Compound, Symmetry, System, Theory, Remark, Calculated optical gap [eV], experimental value
FeLiPO₄, Pnma, cell and ions relaxed in r2SCAN+U, "r²SCAN+U with independent particles and HSE06's gap, where absorption reaches 1 per μm", -, 4.29, -
ZnAs2, P21/c, on the r2SCAN structure, "G0W0 and the Wannier-Mott model, for the lowest exciton, which may be dark or indirect", with the binding by the Wannier–Mott model, 0.99, "band gap 0.98 eV (300 K, exciton line in transmission plus binding energy)"
SnGa₄Ba₄Se₁₂, P4̄2₁c, r2SCAN+rVV10 optimized structure, "r²SCAN+rVV10 with independent particles and HSE06's gap, where absorption reaches 1 per μm", -, 2.47, band gap 2.16 eV (tetragonal)
Mg2GeSe4, Pnma, on the r2SCAN structure, "r²SCAN with independent particles and HSE06's gap, where absorption reaches 1 per μm", "by direct transitions alone, 0.41 eV above the indirect gap", 2.84, "band gap 2.02 eV (orthorhombic, single crystal)"
rock-salt RbBr, -, r2SCAN+rVV10 optimized structure, "r²SCAN+rVV10 with independent particles and r²SCAN+rVV10's gap, where absorption reaches 1 per μm", -, 4.88, "band gap 7.2 eV (rock salt, mostly low-temperature values)"
AsSeI, P21/c, on the r2SCAN+rVV10 structure, "r²SCAN+rVV10 with independent particles and HSE06's gap, where absorption reaches 1 per μm", "by direct transitions alone, 0.10 eV above the indirect gap", 2.15, -
CdTm₂S₄, Fd3̄m, at the r²SCAN equilibrium geometry, "r²SCAN with independent particles and HSE06's gap, where absorption reaches 1 per μm", 4f levels left out, 2.42, band gap 2.4 eV (spinel)
Aurivillius-phase Nb₂Bi₂SrO₉, Cmc2₁, at the r²SCAN equilibrium geometry, "G0W0 and the Bethe-Salpeter equation, for the lowest exciton, which may be dark or indirect", -, 3.67, band gap 3.43 eV (orthorhombic)